Calculated properties

Compound	Space group	System	Functional	Remark	Result	expt.
intermetallic CaPd3Au2	No. 166	(0001) slab, 7.0 Å thick film	AM05	-	density of states within about 0.2 eV of the Fermi level 0.458 states/eV per atom	-
intermetallic MgScZr	No. 107	(110) slab, 11.3 Å thick film	PBEsol	-	density of states within about 0.2 eV of the Fermi level 1.201 states/eV per atom	-
intermetallic Y4Ir3Au	No. 123	tantalum incorporated on the yttrium sublattice (Ta_Y) (13-fold site), 25% Ta doping	LDA	-	density of states within about 0.4 eV of the Fermi level 0.659 states/eV per atom	-
Ti3Zn2N	P4132	neutral Ti vacancy, 24-atom cell	rev-vdW-DF2	-	density of states within about 0.4 eV of the Fermi level 0.857 states/eV per atom	-
vanadium tin selenide (VSn4Se10)	No. 12	nanosheet, 2 ML	WC	doubtful: the cells may differ in a second way, such as a distortion that only some of them made, so their differences needn't come from the stated change	density of states within about 0.2 eV of the Fermi level 0.244 states/eV per atom; spin polarisation near the Fermi level 51.65 %; largest spin moment on one atom 0.725 μB	-
barium iridium boride (BaIr2B2)	No. 139	(101) slab, 11.1 Å thick film	PBEsol	-	surface energy 1.67 J/m²	-
zircon-type ScVO4	-	lead incorporated on the scandium sublattice (Pb_Sc), 25% Pb doping	DSH	-	calculated widest gap near the Fermi level 1.845 eV; calculated gap between filled and empty levels 1.249 eV; net spin moment of the cell 1 μB; largest spin moment on one atom 0.268 μB	undoped ScVO4 (I41/amd): optical gap = 3.49 eV (77 K, lowest band of the luminescence excitation spectrum)
intermetallic ScZrZn3	-	(010)-oriented film, film thickness ~13 Å, plane indexed on the ordered lattice, Lu replacing the outermost Sc atoms	r2SCAN	-	density of states within about 0.2 eV of the Fermi level 0.610 states/eV per atom	-
NiCN2	No. 63	phosphorus incorporated on the nitrogen sublattice (P_N), 1 in every 16 substituted	r2SCAN	-	substitution energy 2.11 eV	-
Sr2TiO3F2	No. 129	(100) slab, 5.6 Å thick film	HSE06	-	surface energy 0.74 J/m²	-
Ba2Au3Ga4Ge	P-4m2	neutral Au vacancy (4-fold site), 30-atom cell, from the pure elements	PET-OMAD-S (machine-learned potential)	-	formation energy 0.92 eV	-
Zr3Ir2RhAl3	P31m	-	LDA	-	density of states within about 0.4 eV of the Fermi level 0.587 states/eV per atom	-
intermetallic Pt4Ni5	-	(100)-oriented film, thickness ≈ 8 Å, indexed as {110} in the underlying cubic cell, Fe substituted for the outermost Ni	PBEsol	-	magnetic moment 1.05 μB per atom	-
HgGeSe	P3m1	Ga substituting for Hg, 16.7% Ga	r2SCAN	-	density of states within about 0.4 eV of the Fermi level 0.235 states/eV per atom	-
K₅AuO₂Te	P4/mmm	neutral Te on the Au site, calculated in a cell of 36 atoms	r2SCAN	-	mean outward shift of the defect site's first shell of neighbours 0.110 Å; largest shift of a host atom 0.110 Å	-
nickel gallium sulfide (Ni2GaS3)	No. 9	neutral sulfur vacancy (V_S) (site 3 of 3), calculated in a cell of 36 atoms	HSE06	-	density of states within about 0.4 eV of the Fermi level 0.470 states/eV per atom	-
intermetallic BaFe2Al9	No. 191	platinum incorporated on the iron sublattice (Pt_Fe), 1 in every 4 substituted	LDA	-	density of states within about 0.4 eV of the Fermi level 0.405 states/eV per atom	-
hexagonal LiO	P63/mmc	Cu substituting for Li (site 2 of 2), 25% Cu	r²SCAN+SOC	-	net spin moment of the cell 1.996 μB; largest spin moment on one atom 0.720 μB; largest orbital moment on one atom, in size 0.032 μB	-
PtSeTe	No. 11	(010) slab, 3.9 Å thick film	PBEsol	doubtful	density of states within about 0.2 eV of the Fermi level 0.495 states/eV per atom	-
intermetallic ScPdAuAg	No. 119	neutral interstitial hydrogen atom (H_i), calculated in a cell of 32 atoms	HISS	-	density of states within about 0.4 eV of the Fermi level 0.282 states/eV per atom	-
intermetallic Hf2VZn	No. 123	neutral zinc on the hafnium site (Zn_Hf), supercell size: 32 atoms, reference: pure elements	PBEsol	doubtful: the cells may be in different spin or electronic states, so their differences needn't come from the stated change	formation energy 0.34 eV	-
BaIrRh2In4	R-3m	(10-10) surface, 3.9 Å film	PET-OMat-S (machine-learned potential)	-	surface energy 0.78 J/m²	-
Ag2HgGeTe2S2	C2	-	r2SCAN	-	mean distance from Te to its 4 nearest neighbours 2.745 Å; mean distance from S to its 4 nearest neighbours 2.535 Å	-
ZnGeO3 ilmenite	-	copper incorporated on the zinc sublattice (Cu_Zn), 1 in every 8 substituted	HSE06	doubtful	calculated widest gap near the Fermi level 3.203 eV	-